compound & symmetry & theory & remark & energy of formation [eV per atom] & experimental value \\
\hline
TiCu3 & P4/mmm & LDA & doubtful & 0.1 & - \\
V2AuCu & P4/mmm & PBEsol & - & 0.1 & - \\
Heusler MnFe2Ga & - & r²SCAN & not the ground state & 0.1 & - \\
Cr4N & Cmmm & LDA & - & -0.3 & - \\
HfTi2GeO8 & C2/m & LDA & doubtful: it includes the strain energy of another functional's geometry & -3.2 & - \\
Mg3CdO4 & C2/m & PBEsol & - & -2.3 & - \\
Pb2Sn3HgSe6 & Cm & r²SCAN & - & -0.5 & - \\
Ga7Al & P-6m2 & PBEsol & - & 0.0 & - \\
Sn2SiGe3 & P3m1 & PBEsol & - & 0.1 & - \\
Cd6Se4TeS & Cm & HSE06 & doubtful: it includes the strain energy of another functional's geometry & -0.7 & - \\
Ti3O & R-3c & HSE06 & - & -1.5 & - \\
Ti6GaC & R-3 & MACE-MPA-0 (machine-learned potential) & - & -0.4 & - \\
NiAu2In & P4/mmm & r²SCAN & - & 0.0 & - \\
Cs3RhF6 & R-3 & LDA & - & -2.6 & - \\
Sc2SnSe4 & C2/m & PET-OMAD-S (machine-learned potential) & - & -1.3 & - \\
K2CdSnS3Se & Cm & r²SCAN & - & -1.0 & - \\
AcAgOTe & P4/nmm & PBEsol & - & -1.9 & - \\
InGa4P3As2 & Imm2 & PBEsol & - & -0.3 & - \\
RuNiAg2 & Fm-3m & PET-OMat-S (machine-learned potential) & - & 0.6 & - \\
NbGaF6 & R-3 & r²SCAN & - & -2.9 & - \\
RuRh2Ag & P4/mmm & rev-vdW-DF2 & - & 0.1 & - \\
TiSi & P4/mmm & PET-OMAD-S (machine-learned potential) & - & -0.1 & TiSi (Pnma): formation enthalpy -145 kJ/mol (direct reaction calorimetry) \\
MgRh2ZnGa2 & P-3m1 & PET-MAD-S 1.6 (machine-learned potential) & - & -0.5 & - \\
RuAlO4 & P2_1/c & r²SCAN & doubtful & -2.0 & - \\
TiMo2Nb3C3 & R3 & r2SCAN+SOC & - & -0.5 & - \\
ordered Co5Si0.5Ge0.5 & Imm2 & MACE-MPA-0 (machine-learned potential) & - & -0.1 & - \\
SrCaNI & R3m & BLYP+D3(BJ) & - & -1.9 & - \\
BePbSn2Te4 & P2/m & PBEsol & - & -0.1 & - \\
Pb4HgS3Se2 & I4mm & r²SCAN & - & -0.6 & - \\
Sr2CdO3 & I4/mmm & PBEsol & - & -2.2 & - \\
In2AlGaSe4 & Cm & r²SCAN & - & -0.7 & - \\
TiVGeSi3 & C2 & r²SCAN & - & -0.4 & - \\